stannite Cu2MnSnS4 [I-42m, tetragonal] by MS2 => largest spin moment on one atom 4.180 μB; vs experiment: ordered moment 4.28 μB (for Mn, at 2 K, by neutron diffraction, on a single crystal)